Computed values

Formula; Space group; Theory; Result; measured
D022 titanium trialuminide; I4/mmm, No. 139; the RPA on the bulk modulus (on r2SCAN's orbitals); random phase approximation (RPA) bulk modulus B 108 GPa; bulk modulus = 105.6 GPa (tI8, polycrystal, average of single-crystal constants)
Na2Zn2Si2O7; Ama2, No. 40; r²SCAN; "G 41 GPa; Young modulus 103 GPa"; -
lithium gallium oxide; Pna21, No. 33; G0W0 with spin-orbit coupling; theoretical band-gap energy 6.2 eV; band gap = 5.2 eV
BaV4O9; P2/c; r2SCAN+DMFT at 600 K; smaller of the magnetic-ion shares of the valence and conduction band edge states in DMFT, taken as 0 when no gap exists or a wide band sets it 48 %; -
Hg2BeTe3(100) surface; Imm2, No. 44; r²SCAN; ionization potential (IP) 5.0 eV; -
chalcopyrite-type LiPN2; -; HSE06; theoretical band-gap energy 5.1 eV; -
Ti2CS MAX phase; -; r²SCAN; V/N 12 Å³/atom; volume = 12.49 Å³/atom (diffraction)
CuAlSnSe4; I-4, No. 82; r2SCAN+rVV10; V/N 25 Å³/atom; -